Computed values

CuNi₂Au₃Ag₃In₆ (space group R3, #146) | PBEsol | V/N: 19 A^3/atom
Sc₃Se₂S (space group Immm, #71) | r2SCAN+SOC | V/N: 20 A^3/atom
Sc6PtTe2 (space group P-62m) | PET-MAD-S 1.6 (machine-learned potential) | V/N: 22 A^3/atom
Ca3Y3P3Te2S (space group Cm) | r2SCAN | V/N: 26 A^3/atom
SnGe₂ (space group I-4m2, #119) | MACE-MPA-0 (machine-learned potential) | V/N: 27 A^3/atom
Cu4Zn2SnPbS8 (space group Pm) | r2SCAN | V/N: 20 A^3/atom
Cu3Au-type CrPt₃ | r2SCAN | V/N: 15 A^3/atom [measured: volume = 14.52 Å³/atom (diffraction)]
rock-salt BaO (space group Fm-3m) | r2SCAN | V/N: 21 A^3/atom
CdHg₃STe₃ (space group Pmm2, #25) | Stillinger-Weber (force field) | V/N: 31 A^3/atom
CdPSe₂S (space group C2/m, #12) | r2SCAN+D3(BJ)-ATM | V/N: 24 A^3/atom
TaNbCr₃Ni (space group P2/m, #10) | PBEsol | V/N: 13 A^3/atom
NaTi₂TaO₆ (space group R-3, #148) | PBEsol | V/N: 12 A^3/atom
ErRuAuSn (space group I-4m2) | HSE06 | V/N: 19 A^3/atom
TiSnGe₂O₈ (space group Immm, #71) | PBEsol | V/N: 10 A^3/atom
Si₃GeO₈ (space group P2₁2₁2, #18) | HSE06 | V/N: 15 A^3/atom
CuPAsN (space group C2, #5) | PET-MAD-S 1.6 (machine-learned potential) | V/N: 15 A^3/atom
Hf₄ZrS₅Se₅ (space group Cm, #8) | rVV10 | V/N: 24 A^3/atom
Ni₃Cu (space group Imm2, #44) | PBEsol | V/N: 11 A^3/atom
Mg₅Rh₆Te (space group Cmmm, #65) | PBEsol | V/N: 15 A^3/atom
Ga3Al2N3Sb2 (space group Cm) | PBEsol | V/N: 17 A^3/atom
CoPdNi₄ (space group Cmmm, #65) | HSE06 (remark: doubtful: the cell isn't fully relaxed) | V/N: 12 A^3/atom
WMo₄S₁₀ (space group Cm, #8) | r2SCAN+D3(BJ) | V/N: 18 A^3/atom
FeCoNi₃Pt₃ (space group C2/m, #12) | EAM (force field) | V/N: 12 A^3/atom
Y₃Sc₇ (space group C2/m, #12) | r2SCAN | V/N: 27 A^3/atom
chalcopyrite cadmium germanium phosphide | LDA | V/N: 22 A^3/atom [measured: volume = 22.15 Å³/atom (diffraction)]
lutetium niobate (space group C2/m, #12) | HSE06 | V/N: 15 A^3/atom
Zr₃Ni₄Si₂ (space group P-62m, #189) | r2SCAN | V/N: 15 A^3/atom
CoPt₂ (space group I4/mmm, #139) | PBEsol | V/N: 14 A^3/atom
InGaAlN2P (space group C2) | r2SCAN | V/N: 15 A^3/atom
Ba₂ZrTaO₆ (space group Fm-3m, #225) | PBEsol | V/N: 14 A^3/atom
Cs₂PdH₄ (space group P4₂/mnm, #136) | mBEEF | V/N: 26 A^3/atom
HgAl2Se2Te2 (space group C2) | HSE06 | V/N: 30 A^3/atom